Li2F (space group P-3m1) by SevenNet-0 (machine-learned potential) => compression modulus 40 GPa
moschelite (HgI) (space group I4/mmm), at 2 GPa by vdW-DF-cx => calculated lowest direct band-gap energy E_dir 1.639 eV
6H-SiC by PBE+D2 (remark: doubtful: it includes the strain energy of another functional's geometry) => E − E(P63/mmc) -620.8 meV/atom
Hf2ZrTiO8 (space group #10), uniaxial [001] strain of +1.5%, laterally clamped by WC => hole effective mass (harmonic mean over directions) 1.980 m0
SnSi4C5 (space group #119) by GFN1-xTB (tight binding) => electron effective mass 0.44 m0
h-ScN (space group #194) by PBEsol => calculated bandgap 0.31 eV; vs expt.: ScN (Fm-3m): band gap = 0.9 eV
SiGe2C (space group R3m) by PBEsol => volume per atom 15.4 A^3/atom
YCl3 (space group #176), under an applied pressure of 1 GPa by HSE06@PBE => calculated bandgap 5.53 eV
Ga2OTeI2 (space group #25) by PBEsol => calculated bandgap 0.00 eV
NbW3S7Se (space group Cm), -2% uniaxial strain along [100] by PBE+D3(BJ) => cell length a 24.29 Å, lattice parameter b 3.210 Å, lattice parameter c 5.560 Å, mass density 7.432 g/cm^3, mean nearest-neighbour (NN) spacing 2.420 Å, distance from tungsten to the closest atom in its first coordination shell 2.401 Å
Ti2CuAl (space group #123) by MACE-MPA-0 (machine-learned potential) => volume per atom 15.1 A^3/atom
WNb2 (space group #164) by PBE => DOS within ~0.2 eV of EF 0.949 states/eV per atom
Ga3Al2Sb3As2 (space group #160) by AM05 => calculated bandgap 0.00 eV
antifluorite K2Te by r2SCAN => Tm 885.7 K; vs expt.: melting point = 1193 K (differential thermal analysis)
BiFeO3 (space group #161) by WC (remark: not the ground state) => magnetic moment 0.70 Bohr magnetons per atom; vs expt.: BiFeO3 (perovskite): saturation moment per atom = 0.01 μB (in a saturating field, 5 K, weak ferromagnetism of canted antiferromagnet, epitaxial film, SQUID magnetometry)
SC16 GaAs by PET-OMat-S (machine-learned potential) => volume per atom 21.9 A^3/atom; vs expt.: GaAs (F-43m): volume = 22.59 Å³/atom (diffraction)